Calculated properties

| Formula | Symmetry | Functional | Volume [Å^3/atom] | experiment |
|---|---|---|---|---|
| Tl3BO3 | P63/m | r²SCAN+rVV10 | 19.3 | volume = 20.09 Å³/atom (diffraction) |
| MgPd2Sn2 | Pmmn | r2SCAN | 19.7 | - |